First-principles data

compound & space group & case & method & remark & result & experiment \\
\hline
Na2GeO3 & P3_1 & - & r²SCAN & - & enthalpy of formation -1.88 eV per atom & - \\
Cd(SH)Cl & P63mc & - & HSE06 & - & calculated Eg^dir 3.68 eV & - \\
CaTe2O5 & P42/nbc & - & r²SCAN & - & mass density 4.49 g/cm³; energy relative to the most stable decomposition products 17 meV per atom; cohesion energy 4.34 eV per atom & - \\
Y2ThSiON4 & Cmc2_1 & - & HSE06 & - & calculated Eg^dir 3.03 eV; calculated band gap with SOC 2.95 eV & - \\
SnO & Cmcm & - & HSE06+D3 & - & magnetic moment per atom 0.00 Bohr magnetons per atom & - \\
YThC2As & Cmcm & - & r²SCAN & - & mass density 7.27 g/cm³; energy relative to the most stable decomposition products 173 meV per atom; cohesion energy 6.42 eV per atom; N(EF) 0.51 per eV per atom & - \\
UOs2SiC & Cmcm & - & r²SCAN & - & enthalpy of formation -0.42 eV per atom & - \\
Zr2O & P-3m1 & face: (0 0 1), rich: Zr & r²SCAN & - & surface formation energy of the most stable termination of the (001) facet at the upper limit of the zirconium chemical potential 1.27 J/m2; work function of the most stable (001) termination in the Zr-rich limit 4.16 eV & - \\
Sr2TmSbO6 & P21/c & - & r²SCAN & 4f moments left out & magnetic moment per atom 0.00 Bohr magnetons per atom & - \\
CaIrB & P4_2/mmc & - & GGA-PBEsol & - & mass density 7.83 g/cm³; energy relative to the most stable decomposition products 616 meV per atom; N(EF) 0.36 per eV per atom & - \\
PtGe2O6 & P4_2/mnm & - & r²SCAN & - & bulk modulus K 258 GPa & - \\
CsLiO & P2_1/c & - & G₀W₀@r2SCAN & - & calculated electronic energy gap Eg in the G0W0 approximation 4.54 eV & - \\
InGaAl2O6 & C2/c & - & r²SCAN & - & particle elongation (Gibbs–Wulff construction) 1.37; equilibrium morphology flatness 1.49; fractional area of the dominant set of symmetry-equivalent faces on the Wulff polyhedron 39 %; surface energy weighted by Wulff facet area fractions 0.94 J/m2; formation energy of a 5 nm nanoparticle -2.445 eV per atom; Wulff crystal sphericity 0.86 & - \\
Co8Ge(110) slab & I4/mmm & - & r²SCAN & - & surface energy σ 1.96 J/m2 & - \\
MnIn(PO4)2 & C2/m & - & r2SCAN+U & - & calculated Eg^dir 1.67 eV & - \\
ThRe2N6 & C2/m & spin-unpolarized & r2SCAN+rVV10 & - & V/N 13.7 Å^3/atom & - \\
Pd9Zn9Si2 & P4/mmm & - & r²SCAN & - & magnetic moment per atom 0.00 Bohr magnetons per atom & - \\
TaVO5 & Pnma & F_O & the study of a defect in HSE06 (with r2SCAN+rVV10's lattice and size correction) & - & impurity donor depth below the bottom of the conduction band with the HSE06 hybrid functional 0.52 eV; depth of the deepest CTL from the closest band edge (HSE06 hybrid functional) 0.52 eV & - \\
Ni2RuWRe2O11F & P-1 & - & r²SCAN & - & bulk modulus K 195 GPa & - \\
GdPaO4 & R-3m & - & r²SCAN & - & magnetic moment per atom 0.00 Bohr magnetons per atom & - \\
LiCuO2 & P-4m2 & - & r2SCAN+U+rVV10 & - & shear modulus of elasticity 49 GPa; Young's modulus 123 GPa & - \\
PbIn2S4 & Pnma & - & r2SCAN+rVV10 & - & V/N 22.2 Å^3/atom & volume = 22.13 Å³/atom (diffraction) \\
CrMoAs22Te12Se24 & P1 & - & r2SCAN+rVV10 & - & enthalpy of formation -0.13 eV per atom & - \\
TlMoReO7 & Cmc21 & - & r2SCAN+U+rVV10 & - & mass density 6.82 g/cm³; energy relative to the most stable decomposition products 13 meV per atom & - \\
Rh & P-62m & - & r²SCAN & - & mass density 12.17 g/cm³; energy relative to the most stable decomposition products 76 meV per atom; cohesion energy 5.36 eV per atom; N(EF) 1.26 per eV per atom & Rh (Fm-3m): cohesive energy = 5.76 eV per atom (sublimation enthalpy); Rh (fcc, Fm-3m): density = 12.4 g/cm³ (298 K) \\
Sn3WO6 & C2/c & - & r²SCAN & - & magnetic moment per atom 0.00 Bohr magnetons per atom & - \\
Ti2Au(105) slab & I4/mmm & - & r²SCAN & - & surface energy σ 1.90 J/m2 & - \\
BaCa2Sn3(010) slab & Cmcm & - & r²SCAN & - & surface energy σ 0.28 J/m2 & - \\
AgTiTaO5(100) slab & P-1 & - & r²SCAN & - & surface energy σ 0.76 J/m2 & - \\
Pt5InSi & P4/mmm & - & r²SCAN & - & bulk modulus K 221 GPa & - \\
Pb2GeO6 & Pbcn & Cu_i & r²SCAN & may include the filling of a band & binding energy (BE) of one additional Cu atom -0.07 eV & - \\
PbGe5O12(10-12) slab & P-31m & - & HSE06, as a correction to r2SCAN & about 0.3 eV less on a face of like energy & IP (HSE06) 9.15 eV; EA (HSE06) 7.04 eV & - \\